## As₂LiNaSe₄ in Cm, ε_[010] = +2%, uniaxial
PBEsol results
mean electron effective mass: 0.14 electron masses

## Se₄SnV in P-3m1
HSEsol results
largest spin moment on one atom: 1.339 μB

## BiP₁₂Pb in P-1
PBEsol results
volume: 18 Å³ per atom

## wurtzite ZnS in P63mc
PET-OMAD-S (machine-learned potential) results
volume: 19 Å³ per atom
experiment: volume 19.81 Å³/atom (diffraction)

## MgSiO3 in R32
rigid-ion Morse (force field) results
volume: 9 Å³ per atom
experiment: MgSiO3 (Pbca): volume 10.42 Å³/atom (diffraction)

## MgO₆Sn₅ in P4mm, +0.75% biaxial strain parallel to (001)
r²SCAN+D3(BJ) results
mean electron effective mass: 0.37 electron masses

## 2H-GeSi
PBE results
lattice constant a: 3.943 Å
lattice constant c: 6.512 Å
density: 3.815 g/cm³
mean distance to the nearest neighbour: 2.419 Å

## HfSe₅W in I4mm
LDA results
density of states within about 0.2 eV of the Fermi level: 0.588 states/eV per atom

## HfNb₃ in P2/m
r2SCAN results
density of states within about 0.2 eV of the Fermi level: 1.291 states/eV per atom

## tetragonal BaO₃Ti
r2SCAN results
volume: 13 Å³ per atom
experiment: volume 12.86 Å³/atom (diffraction)

## alpha-MnO₄S, +0.75% biaxial strain parallel to (100)
PET-OMat-S+D3(BJ) (machine-learned potential) results
volume: 12 Å³ per atom
experiment: unstrained MnO4S (Cmcm): volume 12.09 Å³/atom (diffraction)

## KO3Br in R3m
r²SCAN+D3(BJ) results
calculated smallest direct gap: 4.091 eV

## Sr2HfRuO6 in P4/mmm, at 5 GPa
PBEsol results
density of states within about 0.2 eV of the Fermi level: 0.415 states/eV per atom
spin polarisation near the Fermi level: 6.55 %
largest spin moment on one atom: 0.166 μB

## cubic O₃W
PET-OMAD-S (machine-learned potential) results
lowest optical phonon at the zone centre (negative if imaginary): -190.8 cm⁻¹

## MoN₂Ti₃ in Imm2
r2SCAN results
lattice constant a: 4.167 Å
lattice constant b: 4.178 Å
lattice constant c: 8.596 Å
density: 5.938 g/cm³
mean distance to the nearest neighbour: 2.026 Å
shortest distance from N to its first shell of neighbours: 1.982 Å

## anatase HfO₂
r2SCAN results
calculated band gap: 5.0 eV
experiment: HfO2 (phase not stated): band gap 5.5 eV (approximate)

## Au₂S₄SiZn in I-42m, 6 GPa
LDA results
calculated smallest direct gap: 0.426 eV

## Ga₂Ge₂Te₅ in P-3m1, 2 GPa
LDA results
density of states at the Fermi level: 0.384 states/eV per atom

## CdMg₂O₄Zn in Pm, -2% biaxial strain parallel to (001)
PBEsol results
energy relative to the unstrained cell: 5.018 meV/atom
mean in-plane stress, positive in tension: -2.954 GPa

## MoTe₂, freestanding sheet, uniaxially strained in-plane by -1%, normal to a shortest lattice vector
PBE results
energy relative to the unstrained cell: 0.937 meV/atom
uniaxial stress, positive in tension: -0.876 N/m

## HfSSe in P3m1
PBE+D3(BJ) results
shear modulus (Hill average): 27.57 GPa
Young's modulus (Hill average): 66.67 GPa
elastic constant C11: 132.7 GPa
elastic constant C12: 25.67 GPa
elastic constant C13: 8.64 GPa

## GeHfO₄ in Cmmm, +3% biaxial strain parallel to (001)
LDA results
longest distance from O to its first shell of neighbours: 2.140 Å
strain normal to the (001) plane: -1.709 %

## CuZr in Cm, +3% biaxial strain in the (010) plane, other dimensions held
r2SCAN results
density of states within about 0.2 eV of the Fermi level: 0.950 states/eV per atom

## hexagonal TeZn in P6₃mc
PBE+D3 results
volume: 28 Å³ per atom
experiment: volume 27.59 Å³/atom (diffraction)

## La₂O₁₀Ti₃Zn in I-4m2, (110) plane strained biaxially by +1.6%, remaining dimensions unchanged
PBE results
energy relative to the unstrained cell: 5.675 meV/atom
mean in-plane stress, positive in tension: 4.731 GPa

## AsIn₈P₇ in R3, ε_[0001] = -2.4%, uniaxial
PBEsol results
volume: 23 Å³ per atom

## CdO₃Sn in Pca2₁
MACE-MPA-0 (machine-learned potential) results
remark: without LO-TO splitting
highest zone-center phonon frequency: 624 cm⁻¹

## CuGaO2 in R3m
PBEsol results
density of states within about 0.2 eV of the Fermi level: 0.355 states/eV per atom
mean Fermi velocity: 1.835 10⁵ m/s

## Ca₂NiO₆W in Fm-3m
HSE06 results
calculated band gap: 3.4 eV

## MgCuZn in Imma, +2% uniaxial strain along [100]
PBEsol results
remark: doubtful
energy relative to the unstrained cell: 2.639 meV/atom

## CLi₄O₆Zr in C2
r2SCAN results
density: 2.880 g/cm³
mean distance to the nearest neighbour: 1.688 Å
lattice constant a: 10.20 Å
lattice constant b: 5.324 Å
lattice constant c: 5.861 Å
β of the conventional cell: 124.7 °

## La₃N₃O₄Ta₂ in I-4m2, ε_[110] = -0.75%, uniaxial
r2SCAN results
mean transverse strain: 0.256 %